Compound	Symmetry	System	Theory	Remark	Result	measured
BaAg2S2	P-3m1	-	PET-OMAD-S (machine-learned potential)	-	atomic volume 23 Å³ per atom	volume = 23.97 Å³/atom (diffraction)
PtCdAgZn	P4mm	on the lattice of PtAuAgZn	r2SCAN	-	intrinsic resistivity at 300 K 6 μΩ cm	-
monoclinic tellurium dioxide (TeO2)	C2	at 4.5 GPa	BEEF-vdW	-	atomic volume 15 Å³ per atom	TeO2 (P41212) at ambient pressure: volume = 14.66 Å³/atom (diffraction)
hexagonal Hf3Sn	P63/mmc	-	r2SCAN	without LO-TO splitting	highest Γ-point phonon frequency 162 cm-1	-
hexagonal CaCu2Zn3	P6/mmm	-	vdW-DF2	-	formation energy -0.3 eV atom⁻¹	-
trigonal Mo2NiRu3	P3m1	-	PET-OMat-S (machine-learned potential)	-	lowest ω_opt(Γ) (< 0 if imaginary) 66.31 cm-1	-
monoclinic BrGaI2	C2/m	at 1.5 GPa	LDA	-	lowest ω_opt(Γ) (< 0 if imaginary) 25.93 cm-1	-
NiV	Pm-3m	-	r²SCAN+rVV10	-	electronic DOS in a window of about ±0.2 eV centered on the Fermi energy 1.145 states/eV per atom; average vF 2.956 10⁵ m/s; spin polarization near the Fermi level 7.31 %; maximum local spin moment 1.567 μB	-